- Li2NaSb in Fm-3m, no. 225: HSE06 computed lowest direct bandgap 2.416 eV
- CuBa in P6_3/mmc, no. 194: vdW-DF3-opt2 density of electronic states g(E) within roughly 0.4 eV on either side of the Fermi level 0.774 states/eV per atom
- zinc-blende CdTe in F-43m, no. 216, +1.5% uniaxial strain along [110]: PET-OMat-S (machine-learned potential) volume per atom 36.6 A^3/atom [experimental value: unstrained CdTe (F-43m): volume 34.01 Å³/atom (diffraction)]
- CaAu2AgZn2 in P-3m1, -3% biaxial strain in the (0001) plane, other dimensions held: HSE06 (remark: without LO-TO splitting) highest optical phonon frequency at Γ 204 cm⁻¹
- YPdP in F-43m: r2SCAN lowest zone-center optical phonon frequency (negative if imaginary) 167.1 cm⁻¹
- PbGe in Imm2, no. 44: HSE06 computed electronic band gap 0.00 eV
- ScRbS2 in P-3m1, no. 164: PET-OMAD-S (machine-learned potential) Tr(κ_L)/3 at 300 K 4.441 W m⁻¹ K⁻¹, lattice contribution to the thermal conductivity normal to the c axis at 300 K 5.113 W m⁻¹ K⁻¹, lattice thermal conductivity in the c direction at 300 K 3.099 W m⁻¹ K⁻¹, directionally averaged lattice thermal conductivity at 300 K without isotope scattering 4.464 W m⁻¹ K⁻¹
- NbLi3S3Te in R3m, no. 160, +2% biaxial strain in the (0001) plane: PBEsol (remark: doubtful: two programs disagree under PBEsol) refractive index difference n_e − n_o 0.095
- WBaF6 in Fm-3m, no. 225: r2SCAN a-axis length 9.108 Å, crystal density 3.826 g/cm3, average nearest-neighbor distance 2.042 Å, min. Ba–1NN distance 2.590 Å, longest center-to-vertex distance in the Ba coordination polyhedron 2.590 Å
- ordered Hf0.5Zr0.5O2 in P2/c, no. 13: r2SCAN computed lowest direct bandgap 4.774 eV
- HgZnSe2 in R3m: HSE12s computed lowest direct bandgap 0.712 eV
- Cd2Pb4S3Se3 in C2/m, no. 12, +0.75% uniaxial strain along [010]: GW (G0W0@r²SCAN) computed lowest direct bandgap 1.173 eV